DFT results

Within HSE06+D3, As₂SSe₂ (space group R3̄m, rhombohedral) is found to have a lowest optical phonon at the zone centre (negative if imaginary) of 47.92 cm⁻¹.
SnTi2S6 (space group C2/m) was studied in r²SCAN+rVV10, where its lowest optical phonon at the zone centre (negative if imaginary) equals 63.74 cm⁻¹.
Within r2SCAN, Cu₂InGaTe₄ (space group I4̄, tetragonal) is found to have a lowest optical phonon at the zone centre (negative if imaginary) of 54.72 cm⁻¹.
Within r2SCAN, Zn₃Hg₃SeTe₅ (space group Pmm2, orthorhombic) is found to have a lowest optical phonon at the zone centre (negative if imaginary) of 11.68 cm⁻¹, a mean lattice thermal conductivity at 300 K of 0.897 W/(m K) and a mean lattice thermal conductivity at 300 K with a single isotope of each element of 0.906 W/(m K).
CdP₂ (space group Pna2₁, orthorhombic) (-1.5% uniaxial strain along [010]) was studied in r²SCAN+D3(BJ), where its lowest optical phonon at the zone centre (negative if imaginary) equals 57.39 cm⁻¹, its mean electronic relative permittivity equals 8.786 and its long-wavelength refractive index (mean over directions) equals 2.964. Measurements on unstrained CdP2 (P43212) find a refractive index of 3.422 (single crystal, at 632.8 nm, in the basal plane, 293 K). Measurements on unstrained CdP2 (tetragonal) find an electronic permittivity of 8.1 (single crystal, in the basal plane, 300 K, infrared reflectivity oscillator fit).
BaV₂PdO₈ (space group P3̄, trigonal) was studied in SevenNet-l3i5 (machine-learned potential), where its lowest optical phonon at the zone centre (negative if imaginary) equals 52.89 cm⁻¹.
CsAg₂Cl₂I (space group P2₁/m, monoclinic) was studied in PBEsol, where its lowest optical phonon at the zone centre (negative if imaginary) equals 22.61 cm⁻¹, its mean electronic relative permittivity equals 3.690 and its long-wavelength refractive index (mean over directions) equals 1.921.
CuAlSnSe₄ (space group I4̄, tetragonal) was studied in PBEsol, where its lowest optical phonon at the zone centre (negative if imaginary) equals 64.45 cm⁻¹, its mean lattice thermal conductivity at 300 K equals 3.874 W/(m K), its lattice thermal conductivity across the c axis at 300 K equals 3.598 W/(m K), its lattice thermal conductivity along the c axis at 300 K equals 4.428 W/(m K) and its mean lattice thermal conductivity at 300 K with a single isotope of each element equals 3.941 W/(m K).